RuO₄ [#15], -1% biaxial strain in the (001) plane by rev-vdW-DF2 -> conduction-band effective mass 2.48 m_0
VCl₃, ultrathin sheet, on the lattice of TiCl3 by r²SCAN+rVV10 -> ionization potential 6.73 eV
ordered Cs₀.₅K₂.₅P [#156] by PET-OMat-S (machine-learned potential) -> lowest ω_opt(Γ) (< 0 if imaginary) 46.60 cm-1
In₃GaTe₃Se [#8] by PET-OMAD-S (machine-learned potential) (remark: without LO-TO splitting) -> top zone-centre optical mode 135 cm-1
Pb₂S₃ [#148] by r²SCAN+rVV10 -> theoretical E_gap 0.27 eV
Ir₈Ni [#139], +0.75% uniaxial strain along [100] by PET-OMat-S (machine-learned potential) -> atomic volume 14.2 Å^3/atom
AsSe [#216], at 4.5 GPa by vdW-DF-C09 -> theoretical E_gap 0.00 eV [measured: AsSe (amorphous) at ambient pressure: optical gap = 2.0 eV (approximate)]
Nb3In [Pm-3n], -1% biaxial strain in the (001) plane by MS0 -> atomic volume 18.3 Å^3/atom [measured: unstrained Nb3In (Pm-3n): volume = 18.64 Å³/atom (diffraction)]
KMnOSe [#129] by PET-OMat-S (machine-learned potential) (remark: not the ground state; without LO-TO splitting) -> top zone-centre optical mode 373 cm-1
PtLi₇ [#225], +1% biaxial strain in the (001) plane by LDA (remark: doubtful: the k-mesh, or the interpolation on it, may be too coarse) -> D(E) averaged from about 0.2 eV below to about 0.2 eV above EF 0.344 states/eV per atom
CO [Pnma], at 2 GPa by HSE06+D3 (remark: doubtful) -> mh* (harmonic average over directions) 3.664 m_0
rock-salt YC by SOGGA11 -> formation energy from the elements -0.20 eV atom⁻¹